Cs2GeI4 (space group I4/mmm); HSE06; calculated band gap: 1.24 eV
Mg3SnPb2As3Sb3 (space group Cm, #8); PBEsol; lowest optical phonon at the zone centre (negative if imaginary): 33.28 cm⁻¹
6H hexagonal perovskite Ba3SrTa2O9; r2SCAN; volume: 16.6 Å³/atom; vs experiment: volume 16.35 Å³/atom (diffraction)
Zr3AlSe (space group Cmcm, #63); PBEsol; energy of formation: -0.70 eV/atom
C2H2N4O12 (space group P2_1/c, #14), biaxially strained by +2.4% in the (010) plane; DD-RSH-CAM; calculated band gap: 9.56 eV
Li2CsICl2 (space group I-42m, #121); PBEsol (remark: doubtful); hole mass (harmonic mean over directions): 3.593 m_e
SrBF5 (space group Pmn21); HSE06; calculated band gap: 10.05 eV
Ca2Pt2Al (space group Immm, #71), [001] axis strained uniaxially by -0.75%; r2SCAN; volume: 21.2 Å³/atom